We ran r²SCAN on orthorhombic Ba4ZnCd (space group Cmmm) and found that its volume is 46 Å³/atom.

When ScInW2O8 (space group P-3m1) (at 8 GPa) is calculated with r²SCAN, the volume is 16 Å³/atom.

Measurements on VO2 (Pnma) find a volume of 11.21 Å³/atom (diffraction). When paramontroseite VO2 is calculated with HSE12s, the volume is 11 Å³/atom.

When orthorhombic V2TiMoSi4 (space group Pmm2) is calculated with PBEsol, the volume is 14 Å³/atom.

When tetragonal TiNbWAl (space group P4mm) is calculated with revTPSS, the volume is 16 Å³/atom.

We ran r2SCAN+SOC on trigonal Pb3Hg2ZnS6 (space group P3m1) and found that its volume is 29 Å³/atom.

When ZnP2 (P43212) is measured, the volume is 19.82 Å³/atom (diffraction). We ran r²SCAN on tetragonal ZnP2 (space group I4122) and found that its volume is 19 Å³/atom.

When TaB2 (P6/mmm) is measured, the volume is 8.90 Å³/atom (diffraction). When TaB2 (space group P63/mmc) is calculated with PET-OMat-S (machine-learned potential), the volume is 10 Å³/atom.

We ran PET-OMat-S (machine-learned potential) on rhombohedral In3GaAlN5 (space group R3m) ((10-10) biaxial strain, ε = +3%) and found that its volume is 15 Å³/atom.

When monoclinic C3IN (space group P21/m) (at 3 GPa) is calculated with rVV10, the volume is 17 Å³/atom.

When tetragonal TiIn3 (space group I4/mmm) is calculated with HISS, the volume is 21 Å³/atom.

We ran MACE-MPA-0 (machine-learned potential) on monoclinic K2GaScO4 (space group P2/m) and found that its volume is 13 Å³/atom.

We ran PET-MAD-S 1.6 (machine-learned potential) on KBrCl2 (space group R-3m) and found that its volume is 40 Å³/atom.

When monoclinic Rh10SnPb (space group C2/m) (-2% [100] uniaxial strain) is calculated with r²SCAN, the volume is 15 Å³/atom.

When YZr2N3 (space group I4/mmm) (+1% biaxial strain in the (001) plane) is calculated with PBEsol, the volume is 13 Å³/atom.

We ran optB88-vdW on rhombohedral Cd2Hg3Te5 (space group R3m) ((0001) biaxial strain, ε = -1%) and found that its volume is 37 Å³/atom.